Simulation summary

cubic LaPb₁₂Rh₄ (space group Im-3) by r²SCAN => magnetization M 0.00 μB/atom
monoclinic BaH₆Si (space group C2/c) by GGA-PBE => magnetization M 0.00 μB/atom
orthorhombic CaFe₂N₃ (space group Cmc2₁) by r²SCAN => magnetization M 0.00 μB/atom
hexagonal NiSn₂Zr₆ (space group P-62m), NM calculation by r²SCAN => G 56 GPa, modulus of elasticity in tension 146 GPa
GdCuGe (space group P-6m2), element: H by the filling of voids (a learned potential's choice of filling) => number of H atoms inserted per formula unit 1
MnNi6Al (space group Fm-3m) by r²SCAN => magnetization M 0.78 μB/atom; vs measured: Mn0.5Al0.5Ni3 (alloy, Pm-3m): saturation moment per atom = 0.465 μB (Spontaneous magnetisation extrapolated to 0 K)
monoclinic H₂O₃V (space group C2/c) by r²SCAN => ρ_calc 3.30 g cm⁻³, decomposition energy ΔEd (compound minus competing phases) 7 meV atom⁻¹, E_coh 4.81 eV atom⁻¹; vs measured: density = 3.24 g/cm³ (duttonite, calculated from X-ray cell)
tetragonal BLi₄N₅ (space group P4/mmm) by GGA-PBE => average volume per atom 12.6 Å³/atom
monoclinic Cu₅S₇Si₂ (space group C2) by GGA-PBE => ρ_calc 3.97 g cm⁻³, decomposition energy ΔEd (compound minus competing phases) -35 meV atom⁻¹, E_coh 3.89 eV atom⁻¹, N(EF) 0.55 per eV per atom; vs measured: Cu5S7Si2 (monoclinic): density = 4.1 g/cm³
KCu3Te3 (space group Cmcm) by r2SCAN+rVV10 => magnetization M 0.00 μB/atom
monoclinic O₆OsTl₅ (space group C2/m) by r²SCAN => ρ_calc 10.27 g cm⁻³, decomposition energy ΔEd (compound minus competing phases) 1 meV atom⁻¹, E_coh 3.86 eV atom⁻¹, N(EF) 0.24 per eV per atom
monoclinic AgCsF₆Fe (space group C2/c) by a study of an altermagnet's splitting in HSE06 (with r2SCAN+U's k-mesh correction) => HSE06 mean altermagnetic band splitting 0.061 eV
orthorhombic CrMnO₆Sr₂ (space group Cmc2₁) by r2SCAN+U => maximum on-site magnetic moment 2.49 μB, μ0M 0.10 T, energy of the lowest non-ferromagnetic order relative to the ferromagnetic state -58 meV per magnetic atom
monoclinic Bi₂Hf₅S₁₃ (space group C2/m) by r2SCAN+rVV10 => ρ_calc 5.68 g cm⁻³, E_coh 5.33 eV atom⁻¹
rhombohedral Bi₂Te₄Yb (space group R-3m) by r2SCAN+rVV10 => E_form -0.70 eV atom⁻¹
tetragonal I₂K (space group I4/mmm) by r2SCAN+rVV10 => magnetization M 0.00 μB/atom
trigonal B₂CaH₈ (space group P3₁21), compare: structure by LDA against the same structure => E − E_ref (LDA, ref: lower-energy structure in the trial report) 25 meV atom⁻¹
orthorhombic AgK₂Se₄Ta (space group Fddd) by HSE => calculated band gap 2.85 eV
Cs2TlFeO4 (space group C2221) by r²SCAN => E_form -1.38 eV atom⁻¹
orthorhombic RbS (space group Pbam) by r2SCAN+rVV10 => G 13 GPa, modulus of elasticity in tension 32 GPa
tetragonal BiCo₂SbZr₂ (space group P-4m2) by r2SCAN+rVV10 => magnetization M 0.00 μB/atom
tetragonal Br₂Cl₂LiY (space group I-4) by r2SCANh => magnetization M 0.00 μB/atom
trigonal Co₈Pt (space group P-31m) by r²SCAN => E_form 0.00 eV atom⁻¹
monoclinic Mn₃O₅Si (space group C2/m) by r2SCAN+U => ρ_calc 3.67 g cm⁻³
monoclinic LiMoO₄Rb (space group Cc) by r2SCANh => calculated minimum vertical gap between the valence and conduction bands 6.01 eV, ρ_calc 3.27 g cm⁻³, decomposition energy ΔEd (compound minus competing phases) -14 meV atom⁻¹
NaLi4F5 (space group R-3m) by r²SCAN => ρ_calc 2.77 g cm⁻³, decomposition energy ΔEd (compound minus competing phases) 28 meV atom⁻¹, E_coh 4.28 eV atom⁻¹
monoclinic FeMnO₃ (space group C2/m) by r²SCAN => magnetization M 0.00 μB/atom
La3Zn3SbSi2O14 (space group P321) by HSE => E_form -2.64 eV atom⁻¹
tetragonal MnSbTi (space group P4/nmm) by r²SCAN => average volume per atom 18.5 Å³/atom
monoclinic Cl₁₃Cs₃W₂Zn₂ (space group Cm) by r2SCAN+U+rVV10 => maximum on-site magnetic moment 1.76 μB, μ0M 0.00 T, energy of the lowest non-ferromagnetic order relative to the ferromagnetic state -98.7 meV per magnetic atom
triclinic CH₄O₂Se (space group P-1) by revPBE+D3 => ρ_calc 2.53 g cm⁻³
cubic GdO₆Ra₂W (space group Fm-3m) by r2SCAN+U => average volume per atom 15.7 Å³/atom